Benchmark for K8ZnTl10 (P4/nnc)

Volume: calculated: r2SCAN 38.87 Å³/atom | measured: 38.84 Å³/atom (296 K, diffraction)